Formula  Space group  System  Method  Remark  Result  experimental value
TaSb2  C2/m  -  LDA  -  density of electronic states g(E) within roughly 0.4 eV on either side of the Fermi level 0.206 states/eV per atom  -
MnP  #62  -  LDA  -  density of electronic states g(E) within roughly 0.4 eV on either side of the Fermi level 0.796 states/eV per atom; spin polarization around the Fermi energy -10.06 %; max. atomic spin moment m_s 1.175 μB  ordered moment = 1.3 μB (for Mn)
fluorite-type CoSi2  -  -  r²SCAN  -  density of electronic states g(E) within roughly 0.4 eV on either side of the Fermi level 0.329 states/eV per atom  -
Sc2ZrAs2S2  #47  -  PBEsol  -  density of electronic states g(E) within roughly 0.4 eV on either side of the Fermi level 0.357 states/eV per atom  -
YAuGe  P63mc  -  r2SCAN+rVV10  doubtful  density of electronic states g(E) within roughly 0.4 eV on either side of the Fermi level 0.164 states/eV per atom  -
Li2Mg2BiAs  #99  1 + 1 superlattice  PBEsol  -  density of electronic states g(E) within roughly 0.4 eV on either side of the Fermi level 0.168 states/eV per atom  -
Hf2ZrCN2  P3m1  -  WC  -  density of electronic states g(E) within roughly 0.4 eV on either side of the Fermi level 0.267 states/eV per atom  -
MoWSi4  P4/mmm  1 + 1 superlattice  PBE  -  density of electronic states g(E) within roughly 0.4 eV on either side of the Fermi level 0.130 states/eV per atom  -
TaNbW2Mo2  Aem2  2 + 2 superlattice  r2SCAN+rVV10  -  density of electronic states g(E) within roughly 0.4 eV on either side of the Fermi level 0.477 states/eV per atom  -
Cr4CN3  #65  -  LDA  not the ground state  density of electronic states g(E) within roughly 0.4 eV on either side of the Fermi level 0.949 states/eV per atom; spin polarization around the Fermi energy 35.69 %; max. atomic spin moment m_s 1.555 μB  -
ordered Hf0.5Ti0.5Si  #26  1 + 1 superlattice  rev-vdW-DF2  -  density of electronic states g(E) within roughly 0.4 eV on either side of the Fermi level 0.363 states/eV per atom  -
cubic Laves phase SrPd2  -  -  LAK  -  density of electronic states g(E) within roughly 0.4 eV on either side of the Fermi level 0.363 states/eV per atom  -